How well do first-principles methods describe MAX-phase Ti2AlN?

Transverse speed of sound
- calculated, r2SCAN+D3: 5.54 km/s
- calculated, AM05: 5.35 km/s
- calculated, rVV10: 5.27 km/s
- calculated, RPBE: 5.21 km/s
- calculated, GGA-PBEsol: 5.32 km/s
- calculated, GGA-PBE: 5.25 km/s
- calculated, revTPSS: 5.38 km/s
- calculated, optB88-vdW: 5.2 km/s
- calculated, r²SCAN: 5.47 km/s
- calculated, vdW-DF2: 5.07 km/s
- calculated, BLYP: 5.02 km/s
- calculated, MS2: 5.46 km/s
- calculated, LDA: 5.34 km/s
- calculated, PBE+D3: 5.39 km/s
- experiment: 5.328 km/s (polycrystal, resonant ultrasound spectroscopy)
- experiment: 5100 m/s, or 5.1 km/s (211 MAX phase)

Resistivity at 300 K
- calculated, r²SCAN: 18.16 μΩ cm
- calculated, GGA-PBEsol: 18.02 μΩ cm
- calculated, phonons alone in r2SCAN, at 300 K: 17.93 μΩ cm
- experiment: 25 μΩ cm (300 K, residual resistivity ratio 8.6)
- experiment: 35.002 μΩ cm (MAX phase, polycrystal, conductivity of a pellet)

Young's modulus
- calculated, PET-OMat-S (machine-learned potential): 259.2 GPa
- calculated, vdW-DF2: 254 GPa
- calculated, GGA-PBEsol: 300 GPa
- calculated, HSE06+D3: 363 GPa
- calculated, GGA-PBE: 283 GPa
- calculated, r²SCAN: 310 GPa
- calculated, r2SCAN0: 345 GPa
- calculated, HSE: 325 GPa
- calculated, optB86b-vdW: 291 GPa
- calculated, revTPSS: 302 GPa
- calculated, MS2: 310 GPa
- calculated, PBE0: 324 GPa
- calculated, RPBE: 272 GPa
- calculated, LDA: 310 GPa
- experiment: 286 GPa (MAX phase, hexagonal)
- experiment: 277 GPa (211 MAX phase)

Density
- calculated, GGA-PBEsol: 4.411 g/cm³
- calculated, HSE: 4.41 g/cm³
- calculated, r2SCAN+rVV10: 4.37 g/cm³
- calculated, OFR2: 4.39 g/cm³
- calculated, r²SCAN: 4.345 g/cm³
- calculated, GGA-PBE: 4.287 g/cm³
- experiment: 4.29 g/cm³ (H phase, from X-ray lattice parameters)
- experiment: 4.31 g/cm³ (H phase, 298 K, from X-ray lattice parameters)
- experiment: 4.3 g/cm³

Longitudinal speed of sound
- calculated, revTPSS: 8.75 km/s
- calculated, GGA-PBE: 8.54 km/s
- calculated, GGA-PBEsol: 8.69 km/s
- calculated, r²SCAN: 8.86 km/s
- calculated, rev-vdW-DF2: 8.59 km/s
- calculated, LDA: 8.75 km/s
- calculated, vdW-DF3-opt2: 8.61 km/s
- calculated, optB86b-vdW: 8.61 km/s
- calculated, vdW-DF-cx: 8.66 km/s
- calculated, vdW-DF2: 8.27 km/s
- calculated, rVV10: 8.58 km/s
- calculated, optB88-vdW: 8.5 km/s
- calculated, OFR2: 8.78 km/s
- calculated, revPBE+D3: 8.87 km/s
- experiment: 8.553 km/s (polycrystal, resonant ultrasound spectroscopy)
- experiment: 8700 m/s, or 8.7 km/s (211 MAX phase)

Thermal expansion at 300 K
- calculated, r²SCAN: 7.3 10⁻⁶/K
- calculated, PBEsol, fully quasi-harmonic: 7.6 10⁻⁶/K
- calculated, PBEsol, quasi-harmonic to first order: 7.4 10⁻⁶/K
- experiment: 8.8 10⁻⁶/K (polycrystal, 298 to 1573 K, dilatometry)